Calculated properties

Calculations on the (11-20) facet of LaAgO2 (space group R-3m) (3.8 Å slab) with PBE+D3 yield a calculated energy band gap of 2.76 eV.

Calculations on the (10-10) facet of CrFeTe2 (space group P-3m1) (13.9 Å slab) with PBEsol yield a largest atomic spin magnetic moment of 2.938 Bohr magnetons.

With WC, we obtain for the (110) surface of rock-salt SrTe (space group Fm-3m) (7.1 Å film) an EA of 2.32 eV. As measured, SrTe (Fm-3m) has an electron affinity of 2.4 eV (temperature dependence of conductivity and thermionic emission).

With SevenNet-0 (machine-learned potential), we obtain for the (010) surface of CoNiGeSi (space group Pmc21) (11.6 Å film) a surface formation energy of 1.66 J m⁻².